{"compound": "NiB4 (nickel boride)", "space_group": "R-3m", "method": "r2SCAN meta-GGA", "total magnetic moment per atom [μB/atom]": 0.0}
{"compound": "BaCdS2 (barium cadmium sulfide)", "space_group": "Pnma", "method": "r2SCAN+rVV10", "total magnetic moment per atom [μB/atom]": 0.0}
{"compound": "alpha-NaFeO2-type SrHfN2", "space_group": "R-3m", "method": "r2SCAN+rVV10", "total magnetic moment per atom [μB/atom]": 0.0}
{"compound": "Ti3V2Ge3 (titanium vanadium germanide)", "space_group": "P63/mcm", "method": "r2SCAN meta-GGA", "total magnetic moment per atom [μB/atom]": 0.0}
{"compound": "ScHf3", "space_group": "P63/mmc", "method": "r2SCAN meta-GGA", "total magnetic moment per atom [μB/atom]": 0.0}
{"compound": "Mo-Zn-Al compound MoZnAl2", "space_group": "I-4m2", "method": "r2SCAN meta-GGA", "total magnetic moment per atom [μB/atom]": 0.0}
{"compound": "ordered Hf0.25Zr0.75", "space_group": "P63/mmc", "method": "r2SCAN meta-GGA", "total magnetic moment per atom [μB/atom]": 0.0}
{"compound": "Nb5Te4 (niobium telluride)", "space_group": "I4/m", "method": "r2SCAN meta-GGA", "total magnetic moment per atom [μB/atom]": 0.0}
{"compound": "A15 Nb3Te", "method": "r2SCAN meta-GGA", "total magnetic moment per atom [μB/atom]": 0.0}
{"compound": "BaTaO3 (barium tantalum oxide)", "space_group": "Pm-3m", "method": "GGA-PBEsol", "total magnetic moment per atom [μB/atom]": 0.0}
{"compound": "Sc3CuSi2 (scandium copper silicide)", "space_group": "Pnma", "method": "r2SCAN meta-GGA", "total magnetic moment per atom [μB/atom]": 0.0}
{"compound": "copper germanium telluride", "space_group": "Imm2", "method": "r2SCAN+rVV10", "total magnetic moment per atom [μB/atom]": 0.0}
{"compound": "Zr-Nb compound ZrNb7", "space_group": "R-3m", "method": "r2SCAN meta-GGA", "total magnetic moment per atom [μB/atom]": 0.0}
{"compound": "CaCu2O2", "space_group": "I41/amd", "method": "r2SCAN meta-GGA", "total magnetic moment per atom [μB/atom]": 0.0}
{"compound": "Sc2FeSi2 (scandium iron silicide)", "space_group": "C2/m", "method": "r2SCAN meta-GGA", "total magnetic moment per atom [μB/atom]": 0.0}
{"compound": "Lu2Se (lutetium selenide)", "space_group": "P63/mmc", "method": "r2SCAN meta-GGA", "total magnetic moment per atom [μB/atom]": 0.4}
{"compound": "Bi2Ti2O7", "space_group": "Fd-3m", "method": "r2SCAN meta-GGA", "total magnetic moment per atom [μB/atom]": 0.0}
{"compound": "La-Ga-Al compound La2Ga6Al", "space_group": "Amm2", "method": "r2SCAN meta-GGA", "total magnetic moment per atom [μB/atom]": 0.0}
{"compound": "Hf2TiN3 (hafnium titanium nitride)", "space_group": "P-3m1", "method": "r2SCAN meta-GGA", "total magnetic moment per atom [μB/atom]": 0.0}
{"compound": "GaGeSe", "space_group": "R-3m", "method": "r2SCAN+rVV10", "total magnetic moment per atom [μB/atom]": 0.0}
{"compound": "Co2FeGa", "space_group": "Fm-3m", "method": "r2SCAN meta-GGA", "total magnetic moment per atom [μB/atom]": 1.3, "observed": "net moment 1.26 μB/atom"}
{"compound": "Er2OsAl3", "space_group": "P63/mmc", "method": "r2SCAN meta-GGA", "remark": "4f moments left out", "total magnetic moment per atom [μB/atom]": 0.0}
{"compound": "WC-type tantalum nitride", "method": "r2SCAN meta-GGA", "total magnetic moment per atom [μB/atom]": 0.0}
{"compound": "MgCdZn2S4 (magnesium cadmium zinc sulfide)", "space_group": "I-42m", "method": "r2SCAN meta-GGA", "total magnetic moment per atom [μB/atom]": 0.0}